DFT results

Q: What does r2SCAN+rVV10 give for a 2D slab of Mn2AsPSe6?
A: The calculated Eg is 0.0 eV.

Q: What does rev-vdW-DF2 give for Ga2ScB3P6 in #156 (same cell size and shape as Ga2AlB3P6)?
A: The mean distance to the closest neighbouring atom is 2.180 Å and the mean Sc-site bond distance (CN = 6) is 2.641 Å.

Task: estimate the WC result for HfTi3N2 in Pmn21 (+1.2% biaxial strain in the (001) plane).
Answer: calculated Eg 0.0 eV

Task: estimate the DFT-LDA result for LaYGeI2 in #160 (under biaxial strain of +3% in the (0001) plane, other dimensions fixed).
Answer: calculated minimum vertical band gap 0.548 eV

Task: estimate the GW (G₀W₀@PBE) result for beta-Y2Si2O7.
Answer: calculated Eg 7.0 eV

Task: estimate the r²SCAN result for In2Ga2P3As in #160 (+1% [0001] uniaxial strain).
Answer: cell volume per atom 24 Å^3/atom

Q: What does PET-OMat-S (machine-learned potential) give for MnFeCo3Pd3 in #47?
A: The cell volume per atom is 13 Å^3/atom.

Q: What does GGA-PBE give for AgBaF3 in #221?
A: The E_f is -2.4 eV/atom.

Q: What does PBEsol+D3(BJ) give for GaAlO3 in #8 (at a pressure of 6 GPa)?
A: The electron effective mass m* is 0.32 m_0.

Task: estimate the PBE+D3(BJ) result for SbVBr8 in #3 (ε_biax = -4.5% in the (010) plane).
Answer: E_strained − E_unstrained 11.05 meV atom⁻¹ and direction-averaged in-plane stress σip (positive for tension) -1.398 GPa

Q: What does PET-OMat-S (machine-learned potential) give for NbCo2 in Fd-3m?
A: The cell volume per atom is 13 Å^3/atom.
Experiment gives it a volume of 12.95 Å³/atom (diffraction).

Q: What does WC give for PbSbS2Br in #12 (+2% [100] uniaxial strain)?
A: The directional harmonic mean hole mass ⟨1/mh*⟩⁻¹ is 0.926 m_0, the E_strained − E_unstrained is 1.315 meV atom⁻¹ and the uniaxial tensile stress (negative in compression) is 0.765 GPa.

Task: estimate the GGA-PBE result for Hf6CO in P312.
Answer: cell volume per atom 18 Å^3/atom

Q: What does r2SCAN+rVV10 give for PbSO4 in #31?
A: The frequency of the lowest Γ-point optical mode (negative values denote imaginary frequencies) is 28.90 cm^-1.

Q: What does SCAN give for a sheet of WAsBr?
A: The calculated minimum vertical band gap is 1.096 eV.

Q: What does GGA-PBE give for Tm6Hf3V4Pt in P63/mmc?
A: The cell volume per atom is 23 Å^3/atom.

Task: estimate the SevenNet-l3i5+D3(BJ) (machine-learned potential) result for Sr2HfSnO6 in #127.
Answer: E_f -2.9 eV/atom

Q: What does GGA-PBE give for a 2D slab of LuNbSe4 (-0.75% in-plane uniaxial strain perpendicular to the shortest lattice vector)?
A: The vacuum work function is 5.7 eV.

Q: What does r2SCAN+D3(BJ) give for ZnSnN2 in #115 (remark: doubtful: it includes the strain energy of another functional's geometry)?
A: The E_f is -0.1 eV/atom.

Task: estimate the SevenNet-0 (machine-learned potential) result for Co2NiSi6 in P-3m1 (remark: without LO-TO splitting).
Answer: top zone-centre optical mode 383 cm^-1

Task: estimate the DFT-LDA result for Mg4HgO5 in Immm.
Answer: GH 78.91 GPa, VRH Young's modulus 204.0 GPa, Voigt-Reuss-Hill Poisson ratio ν_VRH 0.293, aggregate compressional wave velocity VP 6.611 km/s and transverse sound velocity vt of the polycrystalline aggregate 3.579 km/s

Q: What does GGA-PBEsol give for MgCd2S2Se in #156?
A: The calculated Eg is 1.0 eV.

Q: What does GGA-PBE give for Sr2HfZrO6 in #38 (remark: doubtful)?
A: The directional harmonic mean hole mass ⟨1/mh*⟩⁻¹ is 1.348 m_0.

Q: What does DFT-LDA give for CoNi2Si6 in #71?
A: The density of states within about 0.2 eV of the Fermi energy is 0.151 states/eV per atom.

Task: estimate the PET-OMAD-S (machine-learned potential) result for MgScAlO4 in #160 (at a pressure of 4 GPa) (remark: without LO-TO splitting).
Answer: top zone-centre optical mode 728 cm^-1
Measurements on MgScAlO4 (alloy, R-3m) at ambient pressure find a highest zone-centre phonon of 840 cm⁻¹ (polarised Raman scattering).

Task: estimate the GGA-PBEsol result for Sr2AsF in #123 (under biaxial strain of -3% in the (001) plane, other dimensions fixed) (remark: doubtful).
Answer: E_strained − E_unstrained 24.02 meV atom⁻¹

Q: What does PET-MAD-S 1.6 (machine-learned potential) give for ZnS in #186 (-0.75% [0001] uniaxial strain)?
A: The cell volume per atom is 20 Å^3/atom.
As measured, unstrained ZnS (16-layer polytype, P63mc) has a volume of 19.78 Å³/atom (diffraction).

Task: estimate the SevenNet-l3i5 (machine-learned potential) result for Nb2CoNiSi2 in #166.
Answer: GH 44.11 GPa, VRH Young's modulus 122.0 GPa, second-order elastic constant C11 229.4 GPa, second-order elastic constant C12 158.3 GPa, second-order elastic constant C13 144.7 GPa and second-order elastic constant C33 210.9 GPa

Q: What does rigid-ion Morse (force field) give for BaSrTi2O6 in Fm-3m (+0.8% uniaxial strain along [001])?
A: The E_strained − E_unstrained is 0.362 meV atom⁻¹ and the uniaxial tensile stress (negative in compression) is 1.156 GPa.

Task: estimate the GGA-PBEsol result for Li2InPb in #225 (ε_biax = +2% in the (001) plane).
Answer: E_strained − E_unstrained 2.128 meV atom⁻¹ and direction-averaged in-plane stress σip (positive for tension) 0.818 GPa

Q: What does DFT-LDA give for MnFe in P4/mmm (-3% biaxial strain in the (100) plane) (remark: doubtful)?
A: The frequency of the lowest Γ-point optical mode (negative values denote imaginary frequencies) is 162.8 cm^-1.

Task: estimate the GGA-PBEsol result for GaAlN2 in #156 (50% unlike-species pairs, P3m1 ordering).
Answer: cell volume per atom 11 Å^3/atom